Computed values

According to DFT-r2SCAN, K4 O5 U1 (P-1) has a calculated E_g of 2.41 eV.

According to DFT-HSE06, Ba3 O7 Ta2 (I4/mmm) has a calculated E_g of 0.00 eV.

According to DFT-HSE06, As2 Cd2 Sr1 (P-3m1) has a calculated E_g of 0.87 eV.

At the PBE0 level, Sr3LaMg8(PO4)8 (P3) shows a calculated E_g of 1.56 eV.

At the DFT-HSE06 level, orthorhombic LaLuO3 shows a calculated E_g of 6.34 eV. In experiments on it, the optical gap is 5.6 eV (at an unstated temperature, on a single crystal).

At the DD-RSH-CAM with spin-orbit coupling level, As1 O4 Sb1 (P2_1/m) shows a calculated E_g of 5.88 eV.

At the DFT-HSE06 level, Cu1 Nb1 S4 Tl2 (C2/c) shows a calculated E_g of 2.54 eV.

According to DFT-HSE06, Ca1 Hf1 O7 Si2 (C2) has a calculated E_g of 6.95 eV.